Compound	Symmetry	Functional	Result	observed
tetragonal Pd3Te	I-4, #82	r²SCAN	net moment 0.0 μB per atom	-
(110)-oriented tetragonal NaGaSe2 surface	I-42d, #122	r2SCAN+rVV10	ionization potential 5.7 eV	-
triclinic CsPd14AgBS2	P1, #1	r²SCAN	density 8.72 g/cm³; energy above competing phases 70 meV/atom; cohesive energy 4.07 eV/atom; states at Fermi level 0.73 per eV per atom	-
orthorhombic K3TaSe4	Pmn21, #31	r2SCAN+rVV10, with faces that a learned potential relaxed and DFT didn't	formation energy of a 5 nm particle, from slabs that a learned potential relaxed and DFT didn't -1.156 eV per atom	-
orthorhombic TaNi4Pb	Cmcm, #63	r²SCAN	volume 15 Å³ per atom	-
defect chalcopyrite cadmium indium telluride	I-4, #82	a learned potential, on slabs that it relaxed and DFT didn't	mean surface energy of the equilibrium shape, from slabs that a learned potential relaxed and DFT didn't 0.55 J/m²; share of the equilibrium shape on its main form of face, from slabs that a learned potential relaxed and DFT didn't 34 %; flatness of the equilibrium shape, from slabs that a learned potential relaxed and DFT didn't 1; elongation of the equilibrium shape, from slabs that a learned potential relaxed and DFT didn't 1.05; sphericity of the equilibrium shape, from slabs that a learned potential relaxed and DFT didn't 0.96	-
orthorhombic strontium metatantalate	Pnma, #62	HSE	volume 13 Å³ per atom	volume 13.12 Å³/atom (diffraction)
monoclinic Pd2Pt2Cu5Au11	C2/m, #12	r²SCAN	net moment 0.0 μB per atom	-
monoclinic CuPd7O12	P2/m, #10	r²SCAN	net moment 0.0 μB per atom	-
hexagonal gallium oxide	P61, #169	r²SCAN	energy of formation -2.0 eV per atom	Ga2O3 (C2/m): formation enthalpy -1080 kJ/mol, or -2.24 eV/atom (298 K)
orthorhombic Pd2RhSbTe2	Pnma, #62	r²SCAN	net moment 0.0 μB per atom	-
monoclinic Ta4O9	C2/c, #15	HSE	net moment 0.0 μB per atom	-